Simulation summary

According to r2SCAN-L, B₄Nd in No. 127 has a volume of 10.8 Å³/atom. Measurements on it find a volume of 10.56 Å³/atom (diffraction). According to r2SCAN+D3, BLi₃O₃ in No. 14 has a lattice constant a of 3.205 Å, a lattice constant b of 9.096 Å, a lattice constant c of 8.220 Å and a cell angle β of 100.73 degrees. According to RPBE, Si (remark: without LO-TO splitting) has a highest zone-center phonon of 499 cm-1. Measurements on it find a highest zone-centre phonon of 520 cm⁻¹ (diamond cubic, single crystal, micro-Raman). At the OFR2 level, fluorite-type F₂Sr shows an isotropic shear modulus of 40.1 GPa, an isotropic Young's modulus of 102 GPa, an isotropic Poisson's ratio of 0.276, an elastic constant C11 of 132 GPa, an elastic constant C12 of 48.4 GPa and an elastic constant C13 of 48.4 GPa. As measured, it has a shear modulus of 34.91 GPa (fluorite, 295 K, Hill average of single-crystal constants, ultrasonic pulse), a Young's modulus of 89.8 GPa (260 K, Hill average of single-crystal elastic constants), a Poisson's ratio of 0.29 (cubic, 293 K, polycrystal average from single-crystal data), a C11 of 128.2 GPa (fluorite, single crystal, 77 K, ultrasonic) and a C12 of 43.05 GPa (fluorite, single crystal, 300 K, ultrasonic). According to PBE+D3, AsCNb₂ MAX phase in No. 194 has an isotropic shear modulus of 129 GPa, an isotropic Young's modulus of 325 GPa, an isotropic Poisson's ratio of 0.256, an elastic constant C11 of 351 GPa, an elastic constant C12 of 115 GPa and an elastic constant C13 of 180 GPa. According to LAK, β-brass (CuZn) in Pm-3m has a longitudinal speed of sound of 4.69 km/s, a transverse speed of sound of 2.32 km/s and a Debye temperature of 305 K. As measured, it has a Debye temperature of 299 K. According to rev-vdW-DF2, BNi₃ in No. 62 has a formation energy of -0.26 eV/atom. As measured, it has a formation enthalpy of -88.9 kJ/mol (orthorhombic, 298 K). According to revPBE, CePt in No. 63 has a magnetic moment of 0.34 μB/atom. According to HSE06+D3, rocksalt EuS has a Debye temperature of 290 K. Measurements on it find a Debye temperature of 276 K (NaCl type, from elastic constants). At the PBE0 level, CdI2-type GeI₂ shows a volume of 40.0 Å³/atom. As measured, GeI2 (P-6m2) has a volume of 32.94 Å³/atom (diffraction). According to revPBE+D3, 1T-VSe2 in P-3m1 has a formation energy of -0.68 eV/atom. At the r2SCANh level, alpha-AlC₂Ti₃ (remark: without LO-TO splitting) shows a highest zone-center phonon of 684 cm-1. When it is measured, the highest zone-centre phonon is 663.2 cm⁻¹ (Raman scattering).